Computed values

Compound	Symmetry	Case	Method	Result	observed
Al2BiP	I-42d, tetragonal	-	HSE06 with spin-orbit coupling where it matters, averaged at 300 K, over all directions	average effective mass of holes with the HSE06 hybrid functional 0.55 m_0	-
Al2CTe	P41212, tetragonal	-	DFT-r2SCAN	E_form -0.3 eV per atom	-
In3AlP4	P-43m, cubic	-	DFT-HSE06	calculated E_g^dir 2.02 eV	In3AlP4 (alloy, P63mc): band gap = 2.05 eV (nanostructure, 300 K, cathodoluminescence)
HfMnFe2Co4	P4/mmm, tetragonal	-	phonons alone in PBEsol, with the spins held in order, at 300 K	intrinsic (phonon-limited) resistivity ρ at room temperature 10.77 μΩ cm; mean free path of conduction electrons at room temperature limited by lattice vibrations alone 18.5 nm	-
CaTiTaVCo2RuSb4	R3m, rhombohedral	temperature: 300	Boltzmann equation in PET-MAD, on a structure that the potential relaxed and DFT didn't	κ_C/(κ_P + κ_C) at room temperature (phonon BTE, ML potential) 2.92 %; relative contribution of four-phonon processes to the scattering of heat-carrying modes at room temperature, from the Boltzmann transport equation with a machine-learned potential 6.1 %; thermal-conductivity-weighted median phonon mean free path at room temperature from the BTE with a machine-learning interatomic potential 40.0 nm; κ_ph(300 K) along a from Boltzmann transport with a machine-learned force field 6.50 W/(m K); b-axis lattice thermal conductivity at room temperature (machine-learned interatomic potential, phonon BTE) 6.50 W/(m K); lattice thermal conductivity along the c axis at room temperature (BTE, MLIP) 2.20 W/(m K)	-
Sr4PbO5	C2/m	-	DFT-r2SCAN	net spin moment 0.0 Bohr magnetons per atom	-
La3Mg2As2S2	R-3m, rhombohedral	-	r2SCAN+rVV10	smallest principal value of ħω_p 1.23 eV; E_p,mid/E_p,max of the three principal plasma energies 1; flat-surface absorptance averaged over the solar spectrum 53 %; T_vis (daylight, 200 nm thick film) 5 %; quasi-static Q_LSPR (−ε_1/ε_2) at 555 nm 0.00; reflectance (555 nm) 14 %	-
Zn2InPSe2	Imm2, orthorhombic	temperature: 300	r2SCAN+rVV10	r2SCAN Boltzmann-transport lattice thermal conductivity κ_l along the best-conducting direction at room temperature 14.55 W/(m K); average LTC at room temperature excluding isotope scattering, from r2SCAN Boltzmann transport calculations 12.49 W/(m K); four-phonon contribution to the total scattering rate of heat-carrying phonons at room temperature (BTE, r2SCAN) 15.0 %; mean free path above which phonons carry half of the heat at room temperature (Boltzmann transport, r²SCAN) 132.5 nm; κ_lat along the a axis at room temperature from the phonon Boltzmann equation in r2SCAN 14.55 W/(m K); lattice thermal conductivity along the b axis at room temperature (BTE, r2SCAN) 13.20 W/(m K)	-
BaSbF5	P4/nmm, tetragonal	-	r2SCAN+rVV10	cell volume per atom 16 A^3/atom	BaSbF5 (Pbcm): volume = 17.44 Å³/atom (diffraction)
Hf3CoRh2Bi3	Imm2, orthorhombic	-	DFT-r2SCAN	G 61 GPa; elastic modulus 159 GPa	-
CaAuGa	Pnma, orthorhombic	-	DFT-r2SCAN	density ρ 8.01 g/cm³; ΔE vs. competing phases 7 meV/atom; cohesive energy 3.55 eV per atom; density of states at the Fermi level 0.41 per eV per atom	-
AlSnGeSb	R3m	-	r2SCAN+rVV10	incompressibility 57 GPa	-
Sr3YO4	C2/m, monoclinic	-	r2SCAN+rVV10	incompressibility 111 GPa	-
Ta3WN4	P-6m2, hexagonal	-	Meep, on r2SCAN	dense-line contrast of the mask 98.9 %; best focus (BF) difference between two pitches on the photomask 7.2 nm	-
CuSbTeSe	Pnma, orthorhombic	-	r2SCAN+rVV10	E_form -0.2 eV per atom	-
AcMg2Bi2	P-3m1, trigonal	(01-13) slab	r2SCAN+rVV10	vacuum work function 3.4 eV	-